Calculated properties

Q: What does optB88-vdW give for A15 V₃Ge?
A: The DOS within ~0.2 eV of EF is 1.511 states/eV per atom.

Task: estimate the GGA-PBEsol result for FeBC (#186).
Answer: DOS within ~0.2 eV of EF 0.420 states/eV per atom, spin polarization around the Fermi energy -24.74 % and largest local spin magnetic moment μ_spin 2.422 μ_B

In experiments on As (R-3m), the Young's modulus is 39 GPa.
Q: What does GGA-PBE give for simple cubic arsenic?
A: The DOS within ~0.2 eV of EF is 0.440 states/eV per atom, the average Fermi velocity is 15.76 10⁵ m/s, the modulus of rigidity (Hill average) is 39.42 GPa, the isotropic Young's modulus in the Voigt–Reuss–Hill (VRH) scheme is 101.6 GPa, the C11 is 183.1 GPa and the C12 is 28.54 GPa.

Q: What does GGA-PBEsol give for PtNi₂Pd₂Si₃ (#6) (on the lattice of Pd2Ni2GeSi3)?
A: The DOS within ~0.2 eV of EF is 0.509 states/eV per atom.

Q: What does GGA-PBE give for CuInF₂Cl₂ (#99) (on the lattice of LuCuF2Cl2)?
A: The DOS within ~0.2 eV of EF is 0.239 states/eV per atom.

Q: What does GGA-PBE give for TiHf₂CN₂ (#44) (on the lattice of Hf2ZrCN2)?
A: The DOS within ~0.2 eV of EF is 0.351 states/eV per atom, the direction-averaged Drude plasma frequency is 5.652 eV and the product of resistivity and electron mean free path, averaged over directions is 10.46 10⁻¹⁶ Ω m².

Task: estimate the DFT-LDA result for WVTaN₃ (#38) (at 1.5 GPa).
Answer: DOS within ~0.2 eV of EF 0.406 states/eV per atom

Q: What does GGA-PBEsol give for RuMo (P-6m2)?
A: The DOS within ~0.2 eV of EF is 0.897 states/eV per atom, the average Fermi velocity is 5.090 10⁵ m/s, the direction-averaged Drude plasma frequency is 7.306 eV, the ħω_p,ab is 7.632 eV, the Drude ħω_p (c-axis component) is 6.606 eV and the product of resistivity and electron mean free path, averaged over directions is 5.863 10⁻¹⁶ Ω m².

Task: estimate the DFT-LDA result for TaZrGe₂ (#25) (at 5 GPa).
Answer: DOS within ~0.2 eV of EF 0.477 states/eV per atom

Task: estimate the rev-vdW-DF2 result for PbSiGe₂ (#156) (on the lattice of SnSiGe2).
Answer: DOS within ~0.2 eV of EF 0.127 states/eV per atom

Task: estimate the r²SCAN result for rock-salt ZrC (Fm-3m) (+1.6% biaxial strain in the (110) plane).
Answer: DOS within ~0.2 eV of EF 0.134 states/eV per atom, E(ε) − E(0) 10.39 meV atom⁻¹ and mean in-plane stress (negative in compression) 7.843 GPa

Q: What does r²SCAN give for FeAl₃ (#221) (-3.6% biaxial strain in the (110) plane) (remark: doubtful)?
A: The DOS within ~0.2 eV of EF is 0.658 states/eV per atom and the average Fermi velocity is 3.922 10⁵ m/s.

Q: What does SCAN give for Hf2VPtSi4 (Pm)?
A: The DOS within ~0.2 eV of EF is 0.509 states/eV per atom.

Task: estimate the GGA-PBE result for simple cubic elemental silicon.
Answer: DOS within ~0.2 eV of EF 0.435 states/eV per atom

Experiment gives MnSi (cubic B20, P213) an ordered moment of 0.4 μB (for Mn, 0 K).
Task: estimate the GGA-PBEsol result for MnSi (manganese silicide) (#194) (started as NiAs type).
Answer: DOS within ~0.2 eV of EF 0.929 states/eV per atom, average Fermi velocity 2.954 10⁵ m/s, spin polarization around the Fermi energy -4.75 %, largest local spin magnetic moment μ_spin 0.157 μ_B and energy per atom referenced to the P213 structure 149.9 meV atom⁻¹

Task: estimate the GGA-PBEsol result for Co3PdSi4 (R3).
Answer: DOS within ~0.2 eV of EF 0.425 states/eV per atom

Task: estimate the DFT-LDA result for CuIr₂ (#140).
Answer: DOS within ~0.2 eV of EF 1.403 states/eV per atom

Q: What does GGA-PBEsol give for Nb₂ZrCN₂ (#139) (-1.5% biaxial strain in the (110) plane)?
A: The DOS within ~0.2 eV of EF is 0.391 states/eV per atom, the E(ε) − E(0) is 12.18 meV atom⁻¹ and the mean in-plane stress (negative in compression) is -12.04 GPa.

Task: estimate the r²SCAN result for Sn₂NiCo (#25) (+2.4% uniaxial strain along [100]).
Answer: DOS within ~0.2 eV of EF 0.324 states/eV per atom, average Fermi velocity 4.393 10⁵ m/s, spin polarization around the Fermi energy 20.31 % and largest local spin magnetic moment μ_spin 1.327 μ_B

Q: What does GGA-PBE give for RuSi₂ (#225)?
A: The DOS within ~0.2 eV of EF is 0.772 states/eV per atom and the average Fermi velocity is 5.396 10⁵ m/s.

Q: What does GGA-PBE give for PtNiAgCu5 (Pmm2) (+0.75% uniaxial strain along [001])?
A: The DOS within ~0.2 eV of EF is 0.483 states/eV per atom, the E(ε) − E(0) is 0.040 meV atom⁻¹ and the uniaxial stress (tension positive) is 0.345 GPa.

Task: estimate the AM05 result for ordered Sn₀.₂₅Ge₀.₂₅Si₀.₅P (#82).
Answer: DOS within ~0.2 eV of EF 0.329 states/eV per atom

Q: What does r²SCAN give for RhTe (rhodium monotelluride) (#216)?
A: The DOS within ~0.2 eV of EF is 0.874 states/eV per atom, the average Fermi velocity is 6.733 10⁵ m/s and the energy per atom referenced to the P63/mmc structure is 210.7 meV atom⁻¹.

Task: estimate the r²SCAN result for PbYPO (#123).
Answer: DOS within ~0.2 eV of EF 0.174 states/eV per atom and average Fermi velocity 5.524 10⁵ m/s